According to RPBE, LiAl(PO4)(OH) in P-1 has a ΔEf of -2.17 eV per atom. At the r2SCAN0 level, orthorhombic PdS₂ (on the r2SCAN structure) shows a computed VBM–CBM gap of 2.00 eV. Measurements on it find a band gap of 0.7 eV. At the revPBE level, monoclinic Cu₂GeS₃ shows a V/N of 19.4 Å³ per atom. At the r2SCAN+D4 level, monoclinic ClKO₃ shows a length of lattice vector a of 4.625 angstrom, a b-axis length of 5.541 angstrom, a lattice constant c of 6.806 angstrom and a β of 107.48 deg. In experiments on it, a = 4.657, b = 5.591, c = 7.099 Å (single crystal, single-crystal X-ray diffraction, on the paper's own axes).